rVV10 gives C₄H₇BrClNS₂ (Cc) (pressurized to 1 GPa) a V/N of 12.1 A^3/atom.

LDA gives silver cyanide (R3m) (under biaxial strain of +1% in the (112̄0) plane) (remark: doubtful: it relaxed to a cell whose proportions differ from the given one's by over 8%) a V/N of 16.0 A^3/atom.

PET-OMAD-S (machine-learned potential) gives BaAuGa2 (Cmcm) a V/N of 23.8 A^3/atom.

HSE06 gives Ag₂Ca₃AsP₃ (Cm) a V/N of 21.8 A^3/atom.

Experimentally, unstrained Eu2PBr (R-3m) has a volume of 30.39 Å³/atom (diffraction). PBEsol gives Eu₂PBr (R3̄m) (+1% uniaxial strain parallel to [112̄0]) a V/N of 26.6 A^3/atom.

HSE06 predicts that Mg₄SiGeO₈ (F4̄3m) (under biaxial strain of +1.5% in the (001) plane) has a V/N of 9.9 A^3/atom.

MS-B86bl gives MnRu2Li (Fm-3m) (remark: not the ground state; doubtful) a V/N of 12.3 A^3/atom.

rigid-ion Morse (force field) gives Zr₄Sr₃BaO₁₂ (P4̄2m) a V/N of 14.3 A^3/atom.

Measurements on unstrained MgGeO3 (C2/c) find a volume of 10.88 Å³/atom (293 K, diffraction). r²SCAN+D3(BJ) gives magnesium metagermanate (P2₁/m) (-3% uniaxial strain parallel to [010]) a V/N of 11.6 A^3/atom.

Experiment gives C6H16Cu2N2O12 (P-1) at ambient pressure a volume of 9.22 Å³/atom (293 K, diffraction). rVV10 gives C6H16Cu2N2O12 (P-1) (at 1.5 GPa) a V/N of 8.6 A^3/atom.

rev-vdW-DF2 predicts that AlB₃N₃As (P6̄m2) has a V/N of 14.5 A^3/atom.

r²SCAN predicts that Sn₆SiGe₃ (Imm2) (pressurized to 1 GPa) has a V/N of 29.2 A^3/atom.